First-principles data

crystal	space group	system	functional	remark	result	observed
Ba2TaSbO6	Fm-3m	-	r²SCAN	-	net magnetic moment 0.00 μB/atom	-
PdCuZn2	P4/mmm	(110) surface	RPBE	-	adsorption energy of O by RPBE 0.55 eV; adsorption energy of CO by RPBE -0.73 eV; adsorption energy of O less that of CO by RPBE 1.27 eV	-
La₂BaO₄	No. 227	-	GGA-PBE	-	net magnetic moment 0.00 μB/atom	-
SnPd₂Ba₂	No. 15	compare: structure	GGA-PBEsol	-	volume in PBEsol 26.71 Å³ per atom; formation energy in PBEsol -0.679 eV per atom	-
GaInAs₂ deformed to +1.5% strain	-	-	VASP (mBJ)	-	radiative coefficient B 0.263 10⁻¹⁰ cm³/s; log10 of the direct hole Auger coefficient Cp -28.07 cm⁶/s; height of the lowest X or L valley 0.566 eV	-
SnThS₄	No. 88	substitutional Ga impurity at the Sn site (Ga_Sn)	r²SCAN+rVV10	-	room-temperature width of the emission band 0.42 eV; defect's Huang-Rhys factor 24.3	-
LaCa₂Ba₃Si₃	No. 59	-	GGA-PBE	-	density 3.85 g/cm³; cohesive energy 3.45 eV/atom; states at Fermi level 0.64 per eV per atom	-
ScZnKTe₃	No. 63	-	r²SCAN	-	formation energy -1.17 eV/atom	-
MgAs₂O₆	No. 162	-	r²SCAN	-	density 5.00 g/cm³; energy above competing phases -49 meV/atom; cohesive energy 4.49 eV/atom	-
powellite (calcium molybdenum oxide)	-	-	r²SCAN	-	density 4.27 g/cm³; energy above competing phases -186 meV/atom; cohesive energy 5.93 eV/atom	density 4.26 g/cm³ (powellite)
ZrMgN₂	No. 166	-	r²SCAN	-	theoretical band gap 1.44 eV	-
ZnBe3TeO7	R3m	-	r²SCAN	-	net magnetic moment 0.00 μB/atom	-
fourfold vacancy beside Sn and Sc in HfO2 at Δμ(O) = −2 eV	-	-	HSE	-	depth of the first electron 2.28 eV; relaxation energy of the first electron 1.72 eV; correlation energy U -0.568 eV	-
SrCu2O2	I41/amd	-	HSE	-	theoretical band gap 3.19 eV	band gap 3.3 eV (298 K)
ZnPt₅P(113) surface	No. 123	-	r²SCAN	-	surface energy 1.62 J/m2	-
Ni₃Ca₂O₈	No. 12	-	r²SCAN+U	-	net magnetic moment 0.00 μB/atom	-
Y₂Gd₂Ba₃O₉	No. 146	-	r²SCAN	-	net magnetic moment 0.00 μB/atom	-
Ca₉Ba₂Sb₆	No. 162	-	GGA-PBE	-	net magnetic moment 0.00 μB/atom	-
TlS (thallium monosulfide)	No. 225	(111) facet	GGA-PBE	-	work function 3.98 eV	-
K₃OCl	No. 62	-	HSE	-	theoretical least direct gap 2.42 eV	-
In₃Ag₂PdY₃	No. 187	-	r²SCAN	-	formation energy -0.60 eV/atom	-
PdReZr₂	No. 225	compare: structure	PBEsol against the same structure	-	energy in PBEsol above the lower structure in its try's report 46 meV per atom	-
Pb₃Ba₂Tl₂F₁₂	No. 12	-	r²SCAN	-	density 6.63 g/cm³; cohesive energy 4.34 eV/atom	-
InLuSrO₄	No. 62	H interstitial (Hᵢ)	the study of a defect (r²SCAN+rVV10, against HSE06's band edges)	-	defect's formation energy in mid-gap, under the growth that favours it 0.64 eV; formation energy of interstitial H⁺ at the valence-band top, from H2 gas -1.64 eV	-
Si:B (N_B = 10^15.3 cm⁻³, T_growth = 1100 °C)	-	-	VASP (PBEsol)	an upper limit	log10 of the compensating charge per cm³ 12	-
ZnAl₂Se₄ (zinc aluminum selenide)	No. 82	-	HSE06+D3	-	theoretical least direct gap 3.46 eV; density 4.49 g/cm³; energy above competing phases 20 meV/atom	band gap 3.52 eV (at 13 K, by optical spectroscopy, on a single crystal), density 4.37 g/cm³ (direct experimental density, not x-ray)
Hg₃Y₂Gd	No. 123	-	r²SCAN	the magnetic order is undecided	net magnetic moment 1.30 μB/atom	-
SnO, doped with 10^18.8 cm⁻³ Na, grown at 500 °C with anion share 1	-	-	our DFT code (r²SCAN)	an upper limit	log10 of the compensating charge per cm³ 12	-
NbO2Cl	P21/m	-	HSE	-	theoretical least direct gap 4.17 eV	-
TbCoC2	Amm2	-	r²SCAN	-	volume 12.0 Å³/atom	-
TlAlF6	P42/m	-	r²SCAN+rVV10	-	density 6.59 g/cm³; energy above competing phases 95 meV/atom; cohesive energy 4.32 eV/atom	-
MoS₂ grown in a hydrogen ambient (10^−3 bar, 1100 °C, anion share 0.8) with Nb at a doping level of 10^20.65 cm⁻³ and given a post-growth anneal at 775 °C	-	-	VASP (PBEsol with hybrid band edges)	hydrogen from H2 or its compound with the anion, whichever gives it the lower chemical potential	log10 of the holes per cm³ 20.65; acceptor level 0.177 eV; log10 of the solubility per cm³ 20.49; supersaturation 0.113 eV	-